| Formula | Symmetry | System | Functional | Remark | Result | expt. |
|---|---|---|---|---|---|---|
| beta-lead(IV) oxide | P4$_{2}$/mnm | carbon replacing oxygen (C$_{O}$), 6.25% C doping | r2SCAN+rVV10 | - | calculated gap between filled and empty levels 0.000 eV | - |
| Fe$_{5}$Al$_{4}$Si | P4/mmm | - | SevenNet-0 (machine-learned potential) | - | bulk modulus 182 GPa | - |
| Cu3Nb2O8 | P-1 | Au substituting for Cu (site 1 of 2), 1 in 6 | BEEF-vdW | not the ground state | net spin moment of the cell 3.999 μB; largest spin moment on one atom 0.572 μB | - |
| TaNi$_{2}$Al$_{5}$(1 0 0) | I4/mmm | t$_{film}$ = 3.9 Å | HSE06 | doubtful: it includes the strain energy of another functional's geometry | surface energy 1.93 J/m2 | - |
| Mg$_{2}$ZnCdS$_{3}$Se | P4/mmm | - | WC | - | volume 18.5 Å³/atom | - |
| SnTeS4 | Pmn21 | - | HSE06+D3(BJ) | - | calculated widest gap near the Fermi level 1.180 eV; calculated gap between filled and empty levels 1.180 eV | - |
| YbAl$_{2}$Ge$_{2}$(0001) | P$\bar{3}$m1 | t$_{film}$ = 20.2 Å | HSE06 | doubtful | density of states within about 0.2 eV of the Fermi level 0.074 states/eV per atom | - |
| double perovskite Sr$_{2}$CoNbO$_{6}$ | Fm$\bar{3}$m | zinc replacing cobalt (Zn$_{Co}$), 1 of 4 replaced | r2SCAN | doubtful: the cells may be in different spin or electronic states, so their differences needn't come from the stated change | lattice constant a 7.927 Å; mean distance from the doped site to its 6 nearest neighbours 2.038 Å; change in volume per atom 6.215 % | - |
| pyrite-type palladium diselenide | - | titanium replacing palladium (Ti$_{Pd}$), 1 of 8 replaced | r2SCAN | - | density of states within about 0.4 eV of the Fermi level 0.616 states/eV per atom | - |
| magnesium aluminum oxide spinel | - | copper replacing magnesium (Cu$_{Mg}$), 1 of 8 replaced | r2SCAN | - | net spin moment of the cell 1 μB | - |
| Ga$_{2}$Sn$_{2}$Bi(1 0 1) | I4/mmm | t$_{film}$ = 11.2 Å | TM | - | calculated band gap 0.00 eV | - |
| rubidium trichloromanganate | P4/mbm | - | PBEsol | not the ground state | formation energy -1.46 eV/atom | RbMnCl3 (hexagonal, hexagonal BaTiO3 type, P63/mmc): formation enthalpy = -224.7 kcal/mol (298 K, solution calorimetry) |
| MgHfPtZn | F$\bar{4}$3m | neutral hafnium-on-platinum antisite (Hf$_{Pt}$), 32 atoms per supercell | r2SCAN | - | density of states within about 0.4 eV of the Fermi level 0.555 states/eV per atom | - |
| Ga$_{2}$TeS | - | neutral sulfur vacancy defect (Vac$_{S}$) in a sheet, 48 atoms per supercell | HSE06 | doubtful | electron affinity 3.91 eV | - |
| LaAgGa2 | Cmcm | - | PBEsol | - | formation energy -0.53 eV/atom | - |
| tantalum diarsenide(0 1 0) | C2/m | t$_{film}$ = 8.4 Å | r2SCAN | doubtful | work function 4.70 eV | - |
| tin(II) selenide | P2$_{1}$/m | 2D slab, 4 monolayers | rVV10 | doubtful: the cells may differ in a second way, such as a distortion that only some of them made, so their differences needn't come from the stated change | calculated band gap 0.63 eV | SnSe (alpha phase, Pnma): band gap = 1.4 eV (few layers, film, 6 layers, 4.2 K, scanning tunneling spectroscopy) |
| Co$_{2}$Pd$_{6}$Ni(1 0 0) | Fmmm | t$_{film}$ = 3.8 Å | EAM (force field) | - | surface energy 1.75 J/m2 | - |
| AlGa3S3Se | Cm | - | HSE06+D3(BJ) | - | calculated band gap 2.10 eV | - |
| aluminium tetraoxycarbide(1 1 0) | Cmc2$_{1}$ | t$_{film}$ = 9.6 Å | rSCAN | doubtful: it includes the strain energy of another functional's geometry | surface energy 2.63 J/m2 | - |
| copper indium disulfide(1 0 0) | Pnma | t$_{film}$ = 6.4 Å | HSE03+SOC | - | calculated band gap 2.06 eV | bulk CuInS2 (phase not stated): band gap = 1.45 eV (photocathode material) |
| ZrTi$_{2}$MoZn$_{2}$ | Cmmm | - | HSE06 | - | volume 16.7 Å³/atom | - |
| WSi$_{2}$C$_{3}$(1 0 0) | I$\bar{4}$m2 | t$_{film}$ = 7.8 Å | r2SCAN | - | surface energy 1.79 J/m2 | - |
| layered hexagonal MgMoN$_{2}$ | - | arsenic replacing magnesium (As$_{Mg}$), 1 of 8 replaced | AM05 | - | substitution energy 6.00 eV | - |
| SrCaSb | I4/mmm | tin replacing antimony (Sn$_{Sb}$), 1 of 10 replaced | B1WC | doubtful | calculated widest gap near the Fermi level 0.480 eV; calculated gap between filled and empty levels 0.480 eV | - |
| B2 TiRu | Pm-3m | In substituting for Ti, 1 in 16 | HSE06 | doubtful: it includes the strain energy of another functional's geometry | substitution energy 1.26 eV | - |
| FeNi$_{2}$Pt$_{4}$ | Immm | - | PBEsol | - | density 16.95 g/cm³; mean distance to the nearest neighbour 2.628 Å; lattice constant a 2.690 Å; lattice constant b 3.670 Å; lattice constant c 18.93 Å; mean distance from Ni to its 12 nearest neighbours 2.660 Å | - |
| CsScMnBr$_{6}$(11$\bar{2}$0) | P312 | t$_{film}$ = 3.4 Å | HSE06 | - | ionization energy 6.89 eV | - |
| titanium mononitride | - | lutetium replacing titanium (Lu$_{Ti}$), 1 of 16 replaced | r2SCAN | - | substitution energy 0.56 eV | - |
| BaNi4O8 | R-3m | Bi substituting for Ni (site 1 of 2), 25% Bi | rMS-RPBEl | - | density of states within about 0.4 eV of the Fermi level 0.065 states/eV per atom; spin polarisation near the Fermi level 98.48 %; net spin moment of the cell 3 μB; largest spin moment on one atom 0.820 μB | - |
| Na$_{2}$Li$_{2}$HfO$_{4}$(0 0 1) | C2/m | t$_{film}$ = 12.2 Å | vdW-DF2 | - | electron affinity 1.32 eV | - |
| KScSe$_{2}$(10$\bar{1}$0) | P$\bar{3}$m1 | t$_{film}$ = 13.6 Å | PBEsol | - | electron affinity 3.40 eV | - |